First-principles data

[PBE] O8Si3Zr (Cmmm, orthorhombic): volume = 9.3 Å³/atom
[PBEsol] ScSi2Sn2Sr (Amm2, orthorhombic), biaxial ε∥ = -1%, (001) plane: volume = 22.5 Å³/atom
[PBEsol] Cd4SeTe3 (Pm): volume = 32.6 Å³/atom
[MACE-MPA-0+D3(BJ) (machine-learned potential)] rock-salt quicklime (Fm-3m, cubic): volume = 13.7 Å³/atom [measured: volume = 13.91 Å³/atom (diffraction)]
[r²SCAN] CdCuSe2 (R3m, rhombohedral): volume = 24.2 Å³/atom
[CHGNet 0.3.0 (machine-learned potential)] CuIn2GeO6 (P-6m2), -3% biaxial strain in the (11-20) plane: volume = 12.0 Å³/atom
[CHGNet 0.3.0 (machine-learned potential)] theta-CuGa2 (P4/mmm), +0.5% uniaxial strain along [110]: volume = 16.3 Å³/atom [measured: unstrained CuGa2 (P4/mmm): volume = 15.59 Å³/atom (diffraction)]
[PBEsol] ordered Ge1.5Si1.5N4 (C2, monoclinic), uniaxial strain ∥ [001]: +1.6%: volume = 10.5 Å³/atom
[r²SCAN] L12 Ir3Sc (Pm-3m, cubic): volume = 15.1 Å³/atom
[MACE-MPA-0 (machine-learned potential)] CoPdB (Ima2): volume = 10.3 Å³/atom
[Stillinger-Weber (force field)] Cd5ZnSSe5 (Cm), -1.2% uniaxial strain along [010]: volume = 26.2 Å³/atom
[GFN1-xTB (tight binding)] wurtzite gallium(III) arsenide, biaxial ε∥ = +1.5%, (0001) plane: volume = 24.6 Å³/atom [measured: unstrained GaAs (F-43m): volume = 22.59 Å³/atom (diffraction)]
[PBE] Mg2ZnO3 (P-6m2), -1.2% uniaxial strain along [1-100]: volume = 11.5 Å³/atom
[PBE] cubic BaZrO3 (Pm-3m), at 6 GPa: volume = 14.6 Å³/atom [measured: BaZrO3 (Pm-3m) at ambient pressure: volume = 14.73 Å³/atom (diffraction)]
[MACE-MPA-0 (machine-learned potential)] CuGeAs (F-43m): volume = 18.5 Å³/atom
[r2SCAN+D3(BJ)] BiSbSe2Te (R3m), -0.75% biaxial strain in the (0001) plane: volume = 29.6 Å³/atom
[PET-MAD-S 1.6 (machine-learned potential)] ordered Hf0.25Ti0.75O2 (C222, orthorhombic), at 12 GPa: volume = 11.3 Å³/atom
[CHGNet 0.3.0 (machine-learned potential)] zinc-blende Sn0.5Ge0.5: volume = 30.4 Å³/atom
[PBE] AgK2S4Ta (Fddd, orthorhombic): volume = 29.2 Å³/atom [measured: volume = 27.69 Å³/atom (diffraction)]
[LDA] cadmium tin phosphide (R3m, rhombohedral), uniaxial strain ∥ [1-100]: -1.6%: volume = 24.6 Å³/atom
[PBEsol] ordered AlSe0.25S0.75 (Pm, monoclinic) (remark: doubtful): volume = 23.5 Å³/atom
[revPBE+D3] ordered In0.75Ga0.25Sb (P-43m, cubic): volume = 34.4 Å³/atom
[PET-OMAD-S+D3(BJ) (machine-learned potential)] CdMg4S4Te (R3m, rhombohedral): volume = 23.9 Å³/atom
[PBE] ordered Hg0.5Zn0.5S (P3m1, trigonal), uniaxial strain ∥ [0001]: -0.8%: volume = 23.3 Å³/atom